Simulation summary

compound & space group & system & functional & ΔH$_f$ [eV/atom] & measured \\
\hline
V6Mo5Al & Immm & - & r2SCAN & -0.17 & - \\
tetragonal ordered Mg$_{0.5}$Cd$_{0.5}$Te & P-4m2, tetragonal & - & r2SCAN & -0.81 & - \\
rhombohedral InSbTe$_2$ & R-3m, rhombohedral & - & r2SCAN+rVV10 & -0.20 & - \\
tetragonal Ni$_6$FeTi & P4/mmm, tetragonal & - & r2SCAN & -0.26 & - \\
TiSn4O10 & P-421m & - & r2SCAN+rVV10 & -2.22 & - \\
orthorhombic Al$_4$BaO$_7$ & Pnma, orthorhombic & - & r2SCAN & -3.29 & - \\
orthorhombic Al$_2$CoFe$_2$B$_2$ & Cmmm, orthorhombic & - & r2SCAN & -0.38 & - \\
MgAuIn & F-43m & - & r2SCAN & -0.47 & - \\
hexagonal NiMn$_3$Zr$_2$ & P6$_3$/mmc, hexagonal & - & r2SCAN & -0.24 & - \\
Ta2Co6C & Fm-3m & - & r2SCAN & -0.07 & - \\
rhombohedral BiTl$_4$ & R-3m, rhombohedral & - & r2SCAN & 0.03 & - \\
BaSrGdBiO6 & P-1 & - & r2SCAN & -2.62 & - \\
tetragonal ordered Hf$_{0.5}$Zr$_{2.5}$Si$_2$ & P4/m, tetragonal & - & r2SCAN & -0.92 & - \\
ZnZrNb2O8 & P2 & - & HSE06 & -2.76 & - \\
cubic Laves phase Co$_2$Y & - & - & r2SCAN & -0.08 & - \\
Mn2FeTaO6 & R3 & - & r2SCAN+U & -2.37 & - \\
Ca4RhIn & P21/m & no spin & r2SCAN & -0.35 & - \\
I-WCu$_2$S$_4$ & - & - & r2SCAN+rVV10 & -0.52 & - \\
cubic ScGd$_3$O$_6$ & Ia-3, cubic & - & r2SCAN & -3.72 & - \\
monoclinic Cu$_3$SiO$_5$ & C2/m, monoclinic & - & r2SCAN+U & -1.54 & - \\
Li1 N1 O3 & R$\bar{3}$c & - & r2SCAN+rVV10 & -1.09 & formation enthalpy = -482.9 kJ/mol (298.15 K, National Bureau of Standards evaluation of thermochemical measurements) \\
BaAsF & Cmcm & - & r2SCAN+rVV10 & -2.63 & - \\
tetragonal Ga$_2$RhLa$_5$ & I4/mcm, tetragonal & - & r2SCAN+rVV10 & -0.50 & - \\
orthorhombic Ta$_2$SbO$_6$F & Imma, orthorhombic & - & r2SCAN & -2.60 & - \\